Simulation summary

## Hf2IrPd (C2/m)
BEEF-vdW results
theoretical energy band gap: 0.00 eV

## tetragonal SrMg2Zn2 (I4/mmm), (100) facet, t_film = 11.0 Å
HSEsol results
remark: doubtful: it includes the strain energy of another functional's geometry
E_surf: 0.80 J m-2

## orthorhombic ordered Mg0.5Zn0.5O (Pmma)
B3PW91 results
theoretical largest gap near EF: 4.582 eV
theoretical energy gap between occupied and unoccupied states: 4.582 eV
expt.: Mg0.5Zn0.5O (alloy, P63mc): band gap 4.5 eV (film)

## GaAlAs2 (P3m1), neutral Al vacancy (site 2 of 3), 36-atom cell
r2SCAN results
mean outward relaxation of the nearest neighbours around the defect: -0.175 Å
largest displacement of a host atom: 0.191 Å

## rhombohedral MgSnSi2O6 (R3)
PBEsol+D3(BJ) results
hole conductivity effective mass (directional harmonic mean): 1.257 m_0

## ZrIr5P (P4/mmm)
HSE06 results
DOS near EF (about ±0.4 eV): 0.352 states/eV per atom

## hexagonal TaCrAlC (P-6m2), (11-20) facet, t_film = 7.4 Å
r2SCAN results
E_surf: 2.59 J m-2

## cubic RhPtNiGa (F-43m)
PET-OMat-S (machine-learned potential) results
V/N: 13.7 Å^3/atom